Simulation summary

Experimentally, NiAl (Pm-3m) has a bulk modulus of 158 GPa. At the r2SCAN level, β-nickel monoaluminide shows a bulk modulus of 179 GPa.

Measurements on FeB (Pnma) find a bulk modulus of 248 GPa (powder, X-ray diffraction in a diamond anvil cell to 24 GPa). At the vdW-DF2 level, beta-iron monoboride in #62 shows a bulk modulus of 247 GPa.

In experiments on BN (F-43m), the bulk modulus is 400 GPa (zinc blende, 300 K). At the SCAN level, cubic boron nitride in #216 shows a bulk modulus of 392 GPa.

In the lab, Nb (Im-3m) shows a bulk modulus of 173.03 GPa (low-temperature limit). At the r2SCAN level, niobium shows a bulk modulus of 176 GPa.

In experiments on GeO2 (P42/mnm), the bulk modulus is 258 GPa (rutile, K' assumed 7). According to RPBE, Reuss's bound, as under hydrostatic pressure, rutile germanium dioxide has a bulk modulus of 170 GPa.

In the lab, CaF2 (Fm-3m) shows a bulk modulus of 81 GPa (fluorite). At the SCAN level, cubic calcium fluoride in #225 shows a bulk modulus of 93 GPa.

Measurements on W (Im-3m) find a bulk modulus of 300 GPa (single crystal, from elastic constants). At the LAK level, tungsten shows a bulk modulus of 307 GPa.

Experiment gives Y3Al5O12 (Ia-3d) a bulk modulus of 185 GPa (single crystal, 295 K, from measured single-crystal elastic constants). According to PET-MAD, Reuss's bound at 300 K, on a structure that the potential relaxed and DFT didn't, yttrium aluminum garnet (YAG) has a bulk modulus of 172 GPa.

Measurements on CuWO4 (P-1) find a bulk modulus of 139 GPa. According to rev-vdW-DF2, Reuss's bound, as under hydrostatic pressure, triclinic copper tungstate has a bulk modulus of 76 GPa.

In experiments on LiYF4 (I41/a), the bulk modulus is 81 GPa (Voigt average of ultrasonic elastic constants). At the PBE0 level, LiYF4 in I41/a shows a bulk modulus of 85 GPa.

When FeCO3 (R-3c) is measured, the bulk modulus is 123.7 GPa (siderite, adiabatic). According to r2SCAN, siderite (iron carbonate) has a bulk modulus of 124 GPa.

Experiment gives Sc2O3 (Ia-3) a bulk modulus of 189 GPa (powder, equation of state). According to PBEsol, cubic Sc2O3 in Ia-3 has a bulk modulus of 179 GPa.

In experiments on ThO2 (Fm-3m), the bulk modulus is 193 GPa (fluorite). According to PBEsol, Reuss's bound at 300 K, on the crystal relaxed again in that, thorianite (thorium dioxide) has a bulk modulus of 196 GPa.

In the lab, FeS2 (Pa-3) shows a bulk modulus of 147.4 GPa (pyrite, adiabatic). According to OFR2, pyrite iron disulfide has a bulk modulus of 166 GPa.

In experiments on ScAl3 (Pm-3m), the bulk modulus is 99 GPa (L1_2, 298 K). At the vdW-DF-cx level, L12 ScAl3 in Pm-3m shows a bulk modulus of 90 GPa.

In experiments on ReB2 (P63/mmc), the bulk modulus is 360 GPa (hexagonal ReB2, synchrotron powder XRD in diamond anvil cell). According to PET-MAD, Reuss's bound at 300 K, on a structure that the potential relaxed and DFT didn't, hexagonal rhenium diboride in #194 has a bulk modulus of 255 GPa.

Experiment gives BeO (P63mc) a bulk modulus of 222.83 GPa (wurtzite, 298 K, isothermal, Hill average of single-crystal elastic constants, ultrasonic pulse). At the HSEsol level, wurtzite beryllium oxide shows a bulk modulus of 234 GPa.

Experimentally, BaMgF4 (Cmc21) has a bulk modulus of 60.65 GPa (orthorhombic, 293 K, adiabatic, Hill average of single-crystal constants, ultrasonic pulse). According to r2SCAN, Reuss's bound, as under hydrostatic pressure, BaMgF4 in Cmc21 has a bulk modulus of 57 GPa.

In experiments on NiS2 (Pa-3), the bulk modulus is 109 GPa (vaesite, isothermal, linear P-V fit to 4 GPa, static compression). At the HSEsol level, cubic nickel disulfide shows a bulk modulus of 100 GPa.

As measured, CoSb3 (Im-3) has a bulk modulus of 81 GPa (skutterudite). According to revPBE, skutterudite cobalt triantimonide has a bulk modulus of 80 GPa.

As measured, CoSi (P213) has a bulk modulus of 207 GPa. At the PBE+D3 level, B20 cobalt monosilicide in #198 shows a bulk modulus of 242 GPa.

In the lab, AlCNb2 (P63/mmc) shows a bulk modulus of 208 GPa (powder, synchrotron X-ray diffraction in diamond-anvil cell). At the revPBE+D3 level, 211 MAX phase AlCNb<sub>2</sub> shows a bulk modulus of 195 GPa.

Experimentally, Ti3AlC2 (P63/mmc) has a bulk modulus of 165 GPa (sound velocities). At the r2SCAN0 level, Ti3AlC2 in P63/mmc shows a bulk modulus of 185 GPa.

In the lab, KF (Fm-3m) shows a bulk modulus of 30.5 GPa (NaCl structure, 298 K, adiabatic). According to PET-OMat, Reuss's bound at 300 K, on a structure that the potential relaxed and DFT didn't, rock-salt potassium fluoride has a bulk modulus of 25 GPa.